Calculated properties

Task: estimate the MACE-MPA-0 (machine-learned potential) result for antimony sesquioxide (Sb2O3) [Cmcm] (remark: doubtful: it includes the strain energy of another functional's geometry).
Answer: ΔE (vs. Pccn phase) 256.2 meV/atom

Q: What does DFT-HSE06 give for Sr5Ba [P4/mmm]?
A: The computed bandgap is 0.00 eV.

Task: estimate the rev-vdW-DF2 result for W3VS7Te [P3m1] (spins ferromagnetic).
Answer: a-axis length 3.208 Å, c 25.08 Å, volumetric mass density 7.088 g/cm^3 and nearest-neighbor distance averaged over all atoms 2.427 Å

Task: estimate the DFT (LDA) result for HfCo4Al5 [P4/mmm] (remark: doubtful: it includes the strain energy of another functional's geometry).
Answer: E_f -0.60 eV per atom

Task: estimate the DFT-r2SCAN result for FeCo2Pt4Ni [P2/m].
Answer: magnetization M 1.21 μ_B/atom

Q: What does DFT-PBEsol give for Co3Sn2S2 [R-3m]?
A: The near-Fermi-level density of states (DOS, window half-width ≈ 0.2 eV) is 0.530 states/eV per atom, the spin polarization near the Fermi level is 28.64 % and the largest atomic spin magnetic moment is 0.315 μ_B.
As measured, it has an ordered moment of 0.3 μB (rhombohedral shandite, for Co, earlier transport measurements as cited).

Q: What does DFT-PBEsol give for WMo3VC5 [Amm2] (-2% uniaxial strain along [001])?
A: The atomic volume is 9.9 Å3/atom.

Q: What does MACE-MPA-0 (machine-learned potential) give for MgPtAu6 [I4/mmm]?
A: The lowest optical phonon frequency at Γ (imaginary shown as negative) is 50.95 cm^-1.

Task: estimate the TM result for CaScPd2As2 [P-3m1] (on the lattice of CaLaPd2As2).
Answer: near-Fermi-level density of states (DOS, window half-width ≈ 0.2 eV) 0.548 states/eV per atom

Q: What does DFT-r2SCAN give for NbPdSi [Pnma] (+2% biaxial strain in the (001) plane)?
A: The maximum first-shell Pd–neighbour separation r_max is 2.550 Å and the strain component in the direction normal to (001) is -1.655 %.

Task: estimate the DFT-PBEsol result for CuPbF6 [P-3] (remark: doubtful).
Answer: a-axis length 5.239 Å, c 14.73 Å, volumetric mass density 5.473 g/cm^3 and nearest-neighbor distance averaged over all atoms 1.998 Å

Q: What does DFT-r2SCAN give for Mg2Cd3SeTe4 [I4mm]?
A: The computed bandgap is 0.00 eV.

Q: What does rev-vdW-DF2 give for MgSn2Cl6 [C2/m]?
A: The atomic volume is 26.5 Å3/atom.

Q: What does DFT-PBEsol give for Co2Ag2Ni [I4mm]?
A: The E_f is 0.19 eV per atom.

Q: What does DFT-PBEsol give for Zr5TaRu8Ga2 [P2/m] (+2.4% biaxial strain in the (100) plane)?
A: The atomic volume is 16.3 Å3/atom.

Task: estimate the DFT-HSE06 result for Cu7Si2 [P-3m1] (at 6 GPa).
Answer: near-Fermi-level density of states (DOS, window half-width ≈ 0.2 eV) 0.177 states/eV per atom

Q: What does DFT-r2SCAN give for Tl2RhF6 [Fm-3m] (-3% uniaxial strain along [110], other dimensions held) (remark: doubtful)?
A: The near-Fermi-level density of states (DOS, window half-width ≈ 0.2 eV) is 0.304 states/eV per atom.

Task: estimate the DFT-PBEsol result for BaSnTi2O6 [Cm] (remark: doubtful: it relaxed to a cell whose proportions differ from the given one's by over 8%).
Answer: atomic volume 12.7 Å3/atom

Q: What does DFT-HSE06 give for TaHf2Cr4Mo [Pmmm]?
A: The computed bandgap is 0.00 eV.

Task: estimate the DFT-PBEsol result for MgCd3Zn2S6 [Cm].
Answer: atomic volume 22.5 Å3/atom

Q: What does DFT-PBEsol give for MnFePtNi [Pmmm]?
A: The a-axis length is 3.643 Å, the b is 3.666 Å, the c is 3.692 Å, the volumetric mass density is 12.28 g/cm^3, the nearest-neighbor distance averaged over all atoms is 2.584 Å and the shortest Pt–X distance (X in the first shell) is 2.584 Å.

Task: estimate the HSE06+D3(BJ) result for γ-lithium orthophosphate.
Answer: computed lowest direct band-gap energy E_dir 7.894 eV
Measurements on it find a band gap of 8.0 eV (γ, single crystal).

Q: What does MS-B86bl give for NbRuMo6 [P4/mmm]?
A: The 589 nm reflectivity is 64.39 %, the RI at 589 nm is 3.979, the extinction coefficient k at 589 nm is 4.461, the RI at 193 nm is 0.913 and the extinction coefficient k at 193 nm is 3.255.

Task: estimate the PET-MAD-S 1.6 (machine-learned potential) result for Pb2MoO4 [I4/mmm].
Answer: atomic volume 14.4 Å3/atom

Q: What does DFT-PBEsol give for K2GaH5 [P4/mmm]?
A: The directional harmonic mean hole mass ⟨1/m_h*⟩⁻¹ is 0.650 mₑ, the G_VRH is 15.29 GPa, the modulus of elasticity (Hill average) is 37.11 GPa, the stiffness matrix element C11 is 42.45 GPa and the stiffness matrix element C12 is 1.40 GPa.

Q: What does DFT-HSE06 give for Cd4Hf3SnO12 [P-1] (+3% uniaxial strain along [001])?
A: The optical absorption threshold at 10 per micron is 4.861 eV, the 589 nm reflectivity is 12.01 %, the RI at 589 nm is 2.060, the extinction coefficient k at 589 nm is 0.000, the RI at 193 nm is 2.542 and the extinction coefficient k at 193 nm is 0.468.

Q: What does DFT-r2SCAN give for SnHfGe2 [Pmc21]?
A: The atomic volume is 24.1 Å3/atom.

Task: estimate the MS2 result for HfZrSi2C4 [P3m1] (+4.5% biaxial strain in the (0001) plane).
Answer: median optical transition energy E_med 4.513 eV, energy difference ΔE with respect to the unstrained lattice 49.24 meV/atom and average of the two in-plane principal stresses (tension taken as positive) 12.61 GPa

Q: What does SevenNet-0 (machine-learned potential) give for La2MnCo3P4 [P-4m2]?
A: The incompressibility is 131 GPa.

Task: estimate the r2SCAN+D3(BJ) result for C14H4Se12 [P2_1] (on the lattice of C14H4S12).
Answer: directional harmonic mean hole mass ⟨1/m_h*⟩⁻¹ 0.872 mₑ

Task: estimate the DFT-r2SCAN result for Fe2Ir5Si [Pbam] (remark: not the ground state).
Answer: E_f -0.25 eV per atom

Task: estimate the DFT (LDA) result for zinc-blende ZnTe.
Answer: directional harmonic mean hole mass ⟨1/m_h*⟩⁻¹ 0.181 mₑ, G_VRH 25.96 GPa, modulus of elasticity (Hill average) 67.43 GPa, stiffness matrix element C11 78.32 GPa and stiffness matrix element C12 44.66 GPa
As measured, it has a hole mass of 0.6 m_e (zinc blende, single value), a shear modulus of 23.4 GPa, a Young's modulus of 60 GPa (polycrystal, 298 K), a C11 of 71.1 GPa (B3, single crystal, 295 K) and a C12 of 40.7 GPa (300 K).